SevenNet-l3i5 (machine-learned potential) predicts that Ge1 Mo1 Si5 W2 in Cm has a bulk modulus B0 of 211 GPa. DFT (PBEsol) predicts that Ca2 Pb1 Sn5 in Pmmm (+1.5% [100]/[001] shear strain) has a DOS within ~0.2 eV of EF of 0.367 states/eV per atom and a τ_shear of 0.487 GPa. MACE-MPA-0 (machine-learned potential) gives Ba2 Ga1 O6 Ta1 in P4/mmm a formation energy of -2.82 eV atom⁻¹. revPBE gives tetragonal Ruddlesden–Popper La4310 a DOS within ~0.4 eV of EF of 0.235 states/eV per atom and a spin polarization around the Fermi energy of -14.38 %. PET-MAD-S 1.6 (machine-learned potential) gives HgZnSeTe in P3m1 a cell volume per atom of 29.0 Å³/atom. DFT (PBEsol) predicts that Mn3 Ni3 P2 Sb1 in P-6 (remark: doubtful: it includes the strain energy of another functional's geometry) has a formation energy of -0.39 eV atom⁻¹. vdW-DF-cx gives Bi1 Na1 Se2 in R-3m a formation energy of -0.81 eV atom⁻¹. r2SCAN meta-GGA predicts that Au1 C2 N2 Na1 in R-3 (-0.5% biaxial strain parallel to (0001)) has a strain energy Es of 0.191 meV/atom and a direction-averaged in-plane stress σip (positive for tension) of -0.183 GPa. PBE+D3(BJ) predicts that Ba2 Bi2 Zn1 in Ibam has a formation energy of -0.76 eV atom⁻¹. PET-OMat-S (machine-learned potential) gives Co1 F11 Na1 Zr2 in C2/m a cell volume per atom of 14.7 Å³/atom. Measurements on it find a volume of 13.98 Å³/atom (293 K, diffraction). DFT-LDA predicts that Mo1 Re1 Te4 in P-6m2 (at p = 0.5 GPa) has a magnetization M of 0.03 μB per atom. PET-OMat-S (machine-learned potential) gives Ru2 Si1 in Pnma (-1% biaxial strain parallel to (100)) a cell volume per atom of 13.1 Å³/atom.